Simulation summary

r2SCAN meta-GGA predicts that a neutral As monovacancy (VAs) in tetragonal Ga4NP2As in P-4m2 (32-atom cell) has a calculated gap between filled and empty levels of 0.000 eV. DFT (PBEsol) predicts that monoclinic CoBaSO in P21/m has a calculated gap between filled and empty levels of 0.042 eV and a calculated widest gap near the Fermi level of 0.355 eV. In the lab, CoBaSO (Cmcm) shows a band gap of 1.3 eV (single crystal, 295 K, optical conductivity from reflectance).